ordered AlP<sub>0.5</sub>As<sub>0.5</sub> (R3m), neutral P-on-As antisite defect (P<sub>As</sub>), +4.5% equibiaxial strain in (0001) ∥ cubic {111}, supercell size: 28 atoms, pure elemental reservoirs by PBEsol+D3(BJ) (remark: doubtful: it includes the strain energy of another functional's geometry) => ΔE<sub>f</sub> -0.13 eV
Al<sub>2</sub>Cu(100) surface (C2/m), film thickness 4.0 Å by GGA-PBEsol => workfunction 4.37 eV
TiCoSi (Pnma), (010) surface, 3.7 Å film by DFT-LDA => workfunction 4.57 eV
GaAl<sub>2</sub>N<sub>2</sub>As(100) surface (I-4m2), film thickness 5.1 Å by r²SCAN (remark: doubtful: it includes the strain energy of another functional's geometry) => γ<sub>surf</sub> 1.19 J m⁻²
Mo<sub>2</sub>As<sub>2</sub>O(0001) surface (R-3m), film thickness 18.9 Å by GGA-PBE (remark: doubtful: it includes the strain energy of another functional's geometry) => γ<sub>surf</sub> 0.46 J m⁻²
ordered PtGe<sub>0.5</sub>Si<sub>0.5</sub> (Pmc2<sub>1</sub>), As replacing Ge (As<sub>Ge</sub>), 1 out of 8 by r²SCAN => near-Fermi-level density of states (DOS, window half-width ≈ 0.4 eV) 0.249 states/eV per atom
Hf<sub>2</sub>Si<sub>3</sub>C<sub>5</sub> (P3m1), P replacing C (P<sub>C</sub>) (site 5 of 5), 1 out of 15 by GGA-PBEsol (remark: doubtful: the moment doesn't fit the electron count, so bands are partly filled on this k-mesh) => calculated widest gap in the density of states around E<sub>F</sub> 0.890 eV, calculated highest occupied to lowest unoccupied eigenvalue gap 0.000 eV
Ga<sub>2</sub>Se<sub>3</sub>, film, in (010) orientation,, ~12 Å thick, outermost Se replaced by S by PBE0@PBE => ionization potential 6.49 eV
YN (P6<sub>3</sub>/mmc), C replacing N (C<sub>N</sub>), 1 out of 24 by MACE-MPA-0 (machine-learned potential) => energy of substitution 3.89 eV
ordered Si<sub>2.25</sub>Ge<sub>0.75</sub>N<sub>4</sub> (P1), neutral N-site vacancy (V<sub>N</sub>) (site 6 of 16), supercell size: 28 atoms by GGA-PBEsol (remark: doubtful) => M<sub>tot</sub> per cell 0.500 μB, maximum spin magnetic moment on a single atom 0.080 μB
WC-type TaC by GGA-PBEsol => K<sub>0</sub> 311 GPa; vs experiment: TaC (Fm-3m): bulk modulus = 330 GPa
WPb<sub>2</sub>(0001) surface (P6<sub>2</sub>22), film thickness 10.1 Å by GGA-PBEsol => near-Fermi-level density of states (DOS, window half-width ≈ 0.2 eV) 0.952 states/eV per atom
TiSi<sub>2</sub>, film, in (010) orientation,, ~8 Å thick, outermost Si replaced by Al by GGA-PBE => calculated energy band gap 0.00 eV
rock-salt ScN(001) surface, film thickness 9.0 Å by GGA-PBEsol => mean nearest-neighbour (NN) spacing 2.171 Å, slab thickness d between the centres of the outermost atoms 6.596 Å, minimum interatomic distance 2.160 Å
SnS<sub>2</sub> (P4<sub>2</sub>/nmc) by PBE+D3(BJ) (remark: doubtful) => ε(0) 11.5; vs experiment: SnS2 (P-3m1): static permittivity = 17.8 (in the basal plane)
C15 ZrMo<sub>2</sub>, Y replacing Zr (Y<sub>Zr</sub>), 1 out of 8 by r²SCAN => lattice parameter along the a axis 7.621 Å, ⟨d⟩ from the doped site to its 16 NNs 3.213 Å, per-atom volume change ΔV/V<sub>0</sub> 0.879 %
ReO3-type MoO<sub>3</sub> (Pm-3m), vanadium replacing Mo, 1 out of 8 by GGA-PBEsol (remark: doubtful) => near-Fermi-level density of states (DOS, window half-width ≈ 0.4 eV) 0.259 states/eV per atom, electron spin polarization in an energy window around E<sub>F</sub> -1.69 %
La<sub>2</sub>Pd<sub>5</sub>Au<sub>5</sub> (P-3m1), Y replacing La (Y<sub>La</sub>), 1 out of 6 by r²SCAN => near-Fermi-level density of states (DOS, window half-width ≈ 0.4 eV) 0.369 states/eV per atom
InGaAlAs<sub>3</sub> (P3m1) by revPBE+D3(BJ) (remark: doubtful: it includes the strain energy of another functional's geometry) => heat of formation -0.21 eV per atom
ordered Hf<sub>0.25</sub>Ti<sub>0.75</sub>O<sub>2</sub> (C222), vanadium replacing Ti (site 1 of 2), 1 out of 9 by GGA-PBE => M<sub>tot</sub> per cell 1 μB, maximum spin magnetic moment on a single atom 1.028 μB
ScGaAl<sub>2</sub>O<sub>6</sub> (R3), neutral Al-site vacancy (V<sub>Al</sub>) (site 1 of 2), 40 atoms per supercell, pure elements as reference by GGA-PBEsol => ΔE<sub>f</sub> 11.63 eV
BaCuP(11-20) surface (P6<sub>3</sub>/mmc), film thickness 6.1 Å by GGA-PBE => calculated smallest valence-to-conduction band gap at the same k-point 0.487 eV
HgZn<sub>2</sub>Te<sub>3</sub> (P3m1) by DFT-LDA (remark: doubtful: the gap is so narrow that the bands may be inverted) => effective mass of electrons 0.03 m0
MoS2, Sb substituting for Mo in a sheet, 1 in 12 by r2SCAN+D3(BJ)-ATM => workfunction 5.77 eV